With r2SCAN, we obtain for ScFe2 intermetallic in Fd-3m a magnetization M of 1.11 μB per atom. Experiment gives ScFe2 (P63/mmc) a net moment of 0.773 μB/atom (at 4 K, from magnetisation isotherms, on a powder).
Calculations on ZnZrNb2O8 in C2/c with HSE06 yield a computed lowest direct bandgap of 5.27 eV, a computed band gap with SOC of 5.23 eV, a mass density of 5.64 g/cm³ and an E_compound − E_competing phases of 5 meV atom⁻¹.
With r2SCAN, we obtain for the (112) face of erbium nickel silicide (ErNi2Si2) in I4/mmm (nonmagnetic calculation) a γ_surf of 1.86 J/m^2.
Calculations on magnesium vanadium oxide (Mg4V2O9) in P-3c1 with r2SCAN yield a modulus of rigidity (G) of 71 GPa and a Young's modulus of 188 GPa.